When Mn3Cr5Fe3Si5 (manganese chromium iron silicide) [R3m] (biaxially strained by -3% in the (0001) plane) is calculated with r2SCAN (remark: doubtful), the total magnetic moment per atom is 0.1 μB/atom.

When AgCo4Ni3 intermetallic [P3m1] is calculated with r2SCAN, the total magnetic moment per atom is 1.1 μB/atom.

When Ni2ZrSnO6 [R3] (spins alternating (0001) planes) is calculated with sX-LDA, the total magnetic moment per atom is 0.0 μB/atom.

When Pd3Pt2Ni3 intermetallic [R3m] is calculated with r2SCAN, the total magnetic moment per atom is 0.5 μB/atom.

When TiMn2Fe5 [I4/mmm] (at 2.5 GPa) is calculated with LDA, the total magnetic moment per atom is 0.3 μB/atom.

When Cr2BiTe6 (chromium bismuth telluride) [P-31m] (alternating spin-up and spin-down (11-20) planes) is calculated with r2SCAN, the total magnetic moment per atom is 0.0 μB/atom.

When RbDyO2 (rubidium dysprosium oxide) [R-3m] is calculated with PBEsol, the total magnetic moment per atom is 1.2 μB/atom.

We ran r2SCAN on AsCaHMn [P4/nmm] (15 GPa) and found that its total magnetic moment per atom is 0.5 μB/atom.

We ran PBEsol on MoAu5 intermetallic [Cmmm] (remark: not the ground state) and found that its total magnetic moment per atom is 0.3 μB/atom.

When U2BiN2 [I4/mmm] (+2.4% biaxial strain in the (001) plane, other dimensions held) is calculated with WC, the total magnetic moment per atom is 0.6 μB/atom.

When tetragonal GdNbO4 is calculated with PBEsol, the total magnetic moment per atom is 1.2 μB/atom.

When Sr2CrReO6 (Fm-3m) is measured, the saturation moment per atom is 0.129 μB (film, magnetometry). When Sr2CrReO6 (strontium chromium rhenium oxide) [Fm-3m] is calculated with LAK (remark: doubtful), the total magnetic moment per atom is 0.1 μB/atom.

When Cr2OTeCl2 [Pmmn] (at 1 GPa) is calculated with PBEsol, the total magnetic moment per atom is 1.1 μB/atom.

We ran HSE06 on FeIS2 [C2/m] and found that its total magnetic moment per atom is 0.0 μB/atom.

When V2MnSn5Si (vanadium manganese tin silicide) [C2] (biaxially strained by +1.2% in the (001) plane) is calculated with PBEsol (remark: doubtful), the total magnetic moment per atom is 0.1 μB/atom.

When Ni3PtAu2Cu9 intermetallic [Cm] is calculated with HISS, the total magnetic moment per atom is 0.2 μB/atom.

We ran PBEsol+SOC on MnPtO4 [C2/m] and found that its total magnetic moment per atom is 0.5 μB/atom.

When Fe6Co2MnNi intermetallic [P4mm] is calculated with mBEEF, the total magnetic moment per atom is 2.2 μB/atom.

We ran LDA on K2OsBr6 [Fm-3m] and found that its total magnetic moment per atom is 0.2 μB/atom.

We ran HSE06 on Hf5Co4Ge (hafnium cobalt germanide) [P4/mmm] (remark: doubtful) and found that its total magnetic moment per atom is 0.5 μB/atom.

We ran LDA on Cr3Ru intermetallic [Pm-3n] (keeping the Cr3Co lattice) and found that its total magnetic moment per atom is 0.0 μB/atom.

We ran r2SCAN on Fe2Pt3Ni2 intermetallic [I4mm] and found that its total magnetic moment per atom is 1.2 μB/atom.

We ran r2SCAN on Fe2Pd3Au intermetallic [P4/mmm] (alternating spin-up and spin-down (100) planes) and found that its total magnetic moment per atom is 0.0 μB/atom.

When Rb3CrTe4 (rubidium chromium telluride) [I-43m] is calculated with HSE06, the total magnetic moment per atom is 0.1 μB/atom.

We ran PBEsol on Ti2Cu3 intermetallic [I4/mmm] (biaxially strained by +1% in the (001) plane) and found that its total magnetic moment per atom is 0.1 μB/atom.

Experiment gives unstrained UBiTe (P4/nmm) a saturation moment per atom of 0.7333 μB (single crystal, along c, 2 K, VSM magnetisation against field). We ran PBEsol+SOC on UBiTe (uranium bismuth telluride) [P4/nmm] (biaxially strained by +3% in the (001) plane, cell otherwise fixed) and found that its total magnetic moment per atom is 0.7 μB/atom.

When K2Ag2TiS4 (potassium silver titanium sulfide) [C2] is calculated with r2SCAN, the total magnetic moment per atom is 0.0 μB/atom.

We ran PBEsol+SOC on BaReF6 [R-3m] and found that its total magnetic moment per atom is 0.4 μB/atom.

When LaMnGe (lanthanum manganese germanide) [P4/nmm] is calculated with r2SCAN+SOC, the total magnetic moment per atom is 1.1 μB/atom.

We ran MS-B86bl on UFeAs2 (uranium iron arsenide) [P4/nmm] ([100] axis strained uniaxially by +2%) and found that its total magnetic moment per atom is 0.2 μB/atom.

When Mg4NiO5 (magnesium nickel oxide) [C2/m] (uud spin arrangement) is calculated with TASK, the total magnetic moment per atom is 0.1 μB/atom.

We ran rVV10 on C8H32B6CrO2 [P21/c] (1.5 GPa) (remark: not the ground state; doubtful: a reported test of magnetic order or of stability may not show what is said of it) and found that its total magnetic moment per atom is 0.1 μB/atom.